{"compound": "calcite-type FeBO3", "space_group": "R-3c", "method": "PBE+U", "remark": "not the ground state", "calculated bandgap [eV]": 1.60}
{"compound": "Na4BrCl3", "space_group": "Pm-3m", "system": "+3% biaxial strain in the (001) plane", "method": "r²SCAN+D3(BJ)", "calculated bandgap [eV]": 5.60}
{"compound": "Ni4 O8 Pb1 Ti1", "space_group": "F-43m, cubic", "method": "LDA", "remark": "not the ground state", "calculated bandgap [eV]": 0.00}
{"compound": "Co5 Ru1 Ta1 Ti1", "space_group": "Pmm2, orthorhombic", "method": "PBEsol", "calculated bandgap [eV]": 0.00}
{"compound": "Hf1 N2 Sr1", "space_group": "P4/nmm, tetragonal", "system": "pressurized to 20 GPa", "method": "r²SCAN", "calculated bandgap [eV]": 1.78}
{"compound": "RuPt", "space_group": "P-6m2", "system": "+1.5% biaxial strain in the (11-20) plane", "method": "WC", "calculated bandgap [eV]": 0.00}
{"compound": "Hf1 O6 Ti2", "space_group": "C2, monoclinic", "method": "WC", "calculated bandgap [eV]": 3.82}
{"compound": "Ga5AlP6", "space_group": "Cm", "system": "+1.5% biaxial strain in the (001) plane", "method": "HSE06@PBE", "calculated bandgap [eV]": 2.00}
{"compound": "Li2NbAsO6", "space_group": "R3", "method": "GLLB-SC", "calculated bandgap [eV]": 5.38}
{"compound": "CdI2-type SnSe2", "method": "HSE03", "calculated bandgap [eV]": 0.81, "experimental value": "band gap 1.02 eV"}
{"compound": "BaCaTi2O6", "space_group": "P4/mmm", "method": "B3LYP", "calculated bandgap [eV]": 3.58}
{"compound": "ScCuSi", "space_group": "P-62m", "method": "PBE", "calculated bandgap [eV]": 0.00}
{"compound": "CoTe", "space_group": "P63/mmc", "method": "AM05", "calculated bandgap [eV]": 0.00}
{"compound": "ordered Sn0.5Si0.5O2", "space_group": "Cmmm, orthorhombic", "system": "(010) plane strained biaxially by -1%", "method": "GW (G0W0@LDA)", "calculated bandgap [eV]": 4.60}
{"compound": "Cl2 O1 Sr2", "space_group": "Cmmm, orthorhombic", "method": "LAK", "calculated bandgap [eV]": 3.80}
{"compound": "B2 Cr1 Fe4 Si1", "space_group": "I4/mcm, tetragonal", "system": "pressurized to 5 GPa", "method": "PBEsol", "calculated bandgap [eV]": 0.00}
{"compound": "In1 Te1", "space_group": "R3m, rhombohedral", "system": "+2.4% biaxial strain parallel to (0001), zero out-of-plane strain", "method": "HSE06@PBE", "remark": "doubtful: the gap is so narrow that the bands may be crossed or inverted", "calculated bandgap [eV]": 0.06, "experimental value": "unstrained In1 Te1 (I4/mcm): band gap 0.22 eV (polycrystal, optical absorption)"}
{"compound": "Cl1 F1 K2", "space_group": "P4/mmm, tetragonal", "method": "r²SCANh", "calculated bandgap [eV]": 6.54}
{"compound": "Cd2SSe", "space_group": "P3m1", "method": "HSE06@PBE", "calculated bandgap [eV]": 1.45}
{"compound": "CsCl-type LaZn", "space_group": "Pm-3m, cubic", "system": "(111) plane strained biaxially by -1%", "method": "PBE", "calculated bandgap [eV]": 0.00, "experimental value": "unstrained LaZn (B2, Pm-3m): band gap 0 eV (a metal, no gap)"}
{"compound": "ordered Sc0.5Al0.5N", "space_group": "P3m1, trigonal", "system": "using the InAlN2 cell parameters", "method": "HSE03", "calculated bandgap [eV]": 4.08}
{"compound": "SnO2", "space_group": "P6322", "method": "HSE06@PBE", "calculated bandgap [eV]": 3.57, "experimental value": "SnO2 (phase not stated): band gap 3.6 eV (macroscopic bulk)"}
{"compound": "ordered Sn0.125Si0.875", "space_group": "P-43m, cubic", "system": "under uniaxial strain of +1.5% in the [110] direction", "method": "GLLB-SC", "calculated bandgap [eV]": 0.40}
{"compound": "Br2 Ge3 I4", "space_group": "P-3m1, trigonal", "system": "(0001) plane strained biaxially by -1%", "method": "rSCAN", "calculated bandgap [eV]": 1.38}